hexagonal sodium antimonide, (0001)-oriented surface, 9.5 Å thin film / SCAN / theoretical band gap E$_g$ 0.98 eV [expt.: Na3Sb (hexagonal, Na3As type, P63/mmc): band gap = 1.1 eV (n-type)]
Al$_7$As$_4$Sb$_3$ (R3m, #160) / HSE06@PBE / theoretical maximum bandgap in the neighbourhood of the Fermi energy 1.145 eV / theoretical ε(lowest unoccupied) − ε(highest occupied) 1.145 eV [expt.: Al7As4Sb3 (alloy, F-43m): band gap = 1.64 eV (film, photocurrent spectrum)]
ordered Ba$_{0.5}$Ca$_{0.5}$ (Pm-3m, #221), (110)-oriented surface, 9.8 Å thin film / WC / work function 1.14 eV
wurtzite AlP (P63mc) / LDA / theoretical minimum direct band gap 2.244 eV [expt.: AlP (F-43m): smallest direct gap = 3.6 eV (298 K)]
NbMoS4 (Cm), Te substituting for S (site 3 of 4), 1 in 24 / PET-MAD-S 1.6 (machine-learned potential) (remark: doubtful: it includes the strain energy of another functional's geometry) / substitutional energy 1.00 eV
SiGe (Iba2), Al substituting for Ge, 1 in 16 / PBE / D(E) averaged from about 0.4 eV below to about 0.4 eV above E$_F$ 0.143 states/eV per atom
TaW$_2$ (Fmmm, #69), (001)-oriented surface, 13.5 Å thin film / PBE / D(E) averaged from about 0.2 eV below to about 0.2 eV above E$_F$ 0.594 states/eV per atom
Bi2Te3-type indium(III) telluride (R-3m, #166), 2D form, 1-layer slab / PBE+D3(BJ) / formation energy from the elements -0.15 eV atom⁻¹